Calculated properties

Ta2V3CN4 (Amm2) by PET-OMat-S (machine-learned potential) → volume 10 A^3/atom
Cd4SSeTe2 (P3m1), (0001) plane strained biaxially by +0.75% by DFT-PBE → volume 32 A^3/atom
Ge2As2Te5 (P-3m1), (0001) plane strained biaxially by -1% by rev-vdW-DF2 → volume 27 A^3/atom
alpha-germanium telluride (R3m), under an applied pressure of 6 GPa by RPBE → volume 25 A^3/atom; vs experimental value: GeTe (Fm-3m) at ambient pressure: volume = 27.27 Å³/atom (diffraction)
ordered ZnSe0.5Te0.5 (P3m1), (10-10) plane strained biaxially by +1% by DFT-PBE → volume 27 A^3/atom
TiSTe (P3m1) by rVV10 → volume 24 A^3/atom
ordered Ge0.4Si0.6O2 (C2) by DFT-r2SCAN → volume 23 A^3/atom
MnFePtNi (Pmmm), (001) plane strained biaxially by +1% by PET-OMat-S (machine-learned potential) → volume 13 A^3/atom
CaZn2As2 (P-3m1) by PET-OMAD-S (machine-learned potential) → volume 20 A^3/atom; vs experimental value: volume = 21.03 Å³/atom (diffraction)
ordered InP0.5As0.5 (R3m) by DFT-PBEsol → volume 27 A^3/atom
lithium antimonide (P4/mmm) by DFT-r2SCAN → volume 19 A^3/atom; vs experimental value: Li3Sb (Fm-3m): volume = 17.64 Å³/atom (diffraction)
R8 silicon, under an applied pressure of 2.5 GPa by DFT-PBE → volume 18 A^3/atom; vs experimental value: Si (Fd-3m) at ambient pressure: volume = 20.02 Å³/atom (300 K, diffraction)